First-principles data

compound; symmetry; system; expt.; functional; result
Fe5Ge; #164; double counting: fixed, kelvin: 600; -; r2SCAN+DMFT at 600 K with a fixed double counting, paramagnetic; "DMFT-calculated electronic gap of the paramagnet 0.0 eV; maximum persistent local moment μ_loc (one Cartesian component, paramagnetic DMFT) 2.32 μB; largest instantaneous local magnetic moment along one axis from DMFT 2.61 μB"
Fe4Pt5Zn; P4/mmm; double counting: fixed, kelvin: 600; -; r2SCAN+DMFT at 600 K with a fixed double counting, paramagnetic; DMFT-calculated electronic gap of the paramagnet 0.0 eV
hcp Co; P63/mmc; double counting: fixed, kelvin: 600; Co (P63/mmc): band gap = 0 eV (a metal, no gap); r2SCAN+DMFT at 600 K with a fixed double counting, paramagnetic; DMFT-calculated electronic gap of the paramagnet 0.0 eV
Fe14InSi; #123; double counting: fixed, kelvin: 600; -; r2SCAN+DMFT at 600 K with a fixed double counting, paramagnetic; DMFT-calculated electronic gap of the paramagnet 0.0 eV